DFT results

When TiSn2S2Te2Se2 (C2/m) is calculated with r2SCAN+D3(BJ), the calculated energy band gap is 0.0 eV.

We ran HSE06 on Ba2Mg4NiPt (Pm) and found that its calculated energy band gap is 0.0 eV.

We ran r2SCANh on GaScN2 (P-3m1) and found that its calculated energy band gap is 3.0 eV.

When Mg2Zn3S2Se3 (Imm2) is calculated with PBEsol, the calculated energy band gap is 1.8 eV.

When Ba2ScBiN6 (P4/mmm, #123) (+0.8% uniaxial deformation along [110]) is calculated with AM05, the calculated energy band gap is 0.0 eV.

When Mg3SnSSe3 (Cm, #8) is calculated with HSE06, the calculated energy band gap is 1.4 eV.

We ran r2SCAN on Ca3MgZn2N2P2 (Pm, #6) and found that its calculated energy band gap is 1.1 eV.

When Ni2GeSi (P4/nmm) (+3% biaxial strain in the (001) plane) is calculated with WC, the calculated energy band gap is 0.0 eV.

When Pb2MnWO6 (C2/m, #12) is calculated with PBEsol, the calculated energy band gap is 0.0 eV.

We ran HSE06 on AgC2N3 (Pnma) (at 2 GPa) and found that its calculated energy band gap is 5.0 eV.

When ScInC3N6 (Cm, #8) (lattice fixed to that of YScC3N6) is calculated with r2SCAN, the calculated energy band gap is 1.9 eV.

When In3ScO6 (R-3, #148) is calculated with HSE06, the calculated energy band gap is 3.4 eV.

We ran HSE06 on CrAs2 (Pnn2, #34) (at p = 2.5 GPa) and found that its calculated energy band gap is 0.0 eV.

When Cd5Mg3Se6Te2 (R3m, #160) is calculated with CAM-B3LYP, the calculated energy band gap is 3.4 eV.

When Ti3MnFe2 (P4/mmm, #123) is calculated with LDA (VWN), the calculated energy band gap is 0.0 eV.

We ran HISS on AgAl4 (R-3m, #166) (uniaxial [1-100] strain of -3.6%, laterally clamped) and found that its calculated energy band gap is 0.0 eV.

We ran optB86b-vdW on A15 V3Si (Pm-3n, #223) (-0.75% uniaxial deformation along [111]) and found that its calculated energy band gap is 0.0 eV. Experiment gives unstrained V3Si (Pm-3n) a band gap of 0 eV (a metal, no gap).

When Pt5PdS12 (C2/m) (+0.8% uniaxial strain along [100]) is calculated with rev-vdW-DF2, the calculated energy band gap is 0.5 eV.

When BaSb3 (P2_1/c, #14) is calculated with r2SCAN, the calculated energy band gap is 0.7 eV.

When PbSrZr2O6 (P4/mmm) (at 6 GPa) is calculated with PBEsol0, the calculated energy band gap is 5.1 eV.

When PdSBr (C2/m) (+3% biaxial strain in the (001) plane) is calculated with GW (G0W0@PBE), the calculated energy band gap is 1.3 eV.

We ran HSE06 on Ag2CdGeS3Te (Pm, #6) and found that its calculated energy band gap is 1.1 eV.

We ran HSE06 on Au2GaAl2 (Cmc21) and found that its calculated energy band gap is 0.0 eV.

When C12H16CdN2S8 (C2/m) (+0.8% biaxial strain in the (010) plane) is calculated with HSE06+D3(BJ), the calculated energy band gap is 2.4 eV.